Crystal  Space group  System  experimental value  Theory  Volume [Å^3/atom]
LaYCuZn  F-43m  -  -  DFT-LDA  21.9
ScGe2  Cmcm  -  -  PET-OMat-S (machine-learned potential)  18.6
NiMoTiHf  F4̄3m  -  -  HSE  15.6
SrTiO3  P21/m  +3% uniaxial strain along [001]  unstrained SrTiO3 (Pm-3m): volume 11.91 Å³/atom (diffraction)  r²SCAN  16.6
Sr2SiO4  Fddd  -  -  rigid-ion Morse (force field)  15.6
La₃CdO  Pm3̄m  -1% uniaxial strain parallel to [110]  -  HSE  26.2
Sc₂Te₃  R3̄  -  Sc2Te3 (Fddd): volume 29.41 Å³/atom (298 K, diffraction)  r²SCAN  30.6
ordered ZnSe₀.₅Te₀.₅  P3m1  -  -  MACE-MPA-0 (machine-learned potential)  26.8
AgTi₂  I4/mmm  -1% uniaxial strain parallel to [100]  -  GAM  17.7
LiLa₅S₈  I4̄  -  -  PET-OMat-S+D3(BJ) (machine-learned potential)  22.7
Mg₄SSe₂Te  P4̄m2  +0.8% uniaxial strain parallel to [110]  -  PET-OMat-S (machine-learned potential)  27.7
Sn₃PtBa  I4mm  -  -  r²SCAN+rVV10  26.7
SnIn₂GeTe₆  P31m  -  -  HSE06+D3(BJ)  30.8
Sn₃Ni₂Cu₄Sb₃  R32  +3% equibiaxial strain in (112̄0)  -  GGA-PBEsol  18.4
Si2CGe  R3m  -  -  HSE  15.1
CdLiPTe₄  I4̄  -2.4% uniaxial strain parallel to [110]  -  HSE12  33.9
K₃ClBr₂  P3̄m1  P = 1.5 GPa  -  r²SCAN+D4  31.6
Bi₂TmO₄Br  P4/mmm  +1.5% equibiaxial strain in (001)  unstrained Bi2TmO4Br (P4/mmm): volume 16.95 Å³/atom (diffraction)  r²SCAN  17.5
Ag₂MgSiS₄  I4̄  -  -  r²SCAN  21.6
Al₄WTi₃  C2  -  -  r²SCAN  15.7
Al₃CoIr₂  P3̄m1  -  -  DFT-LDA  12.5
ordered Ga₀.₅Al₀.₅Sb  Pmn2₁  -  -  PET-OMat-S (machine-learned potential)  30.1
TaLiNaCsS₄  I4̄  -  -  SCAN0  27.4
ordered Sc₀.₂₅Al₀.₇₅N  Pm  +3% equibiaxial strain in (100)  -  GGA-PBEsol  11.6
Y2ScInN4  Cmmm  -2% uniaxial strain along [010]  -  rVV10  13.7
Ag₂Cs₂SeTe  P6̄m2  -  -  DFT-LDA  31.8
MoV₃S₅Se₃  P3m1  -  -  HSE06+D3(BJ)  17.3
Mg₂GeO₄  Imma  +2% uniaxial strain parallel to [001]  unstrained Mg2GeO4 (Fd-3m): volume 10.01 Å³/atom (diffraction)  PET-OMat-S (machine-learned potential)  10.7
SnHfO₄  Cmmm  P = 7.5 GPa  -  GGA-PBEsol  11.9
Sn₂Ru₂LaSc  P4mm  -  -  MACE-MPA-0 (machine-learned potential)  23.2
TlAgNa₂Br₂Cl₄  P1  -  -  r²SCAN+SOC  26.6
AlZr₂Mg₂  I4/mmm  -  -  r²SCAN  21.1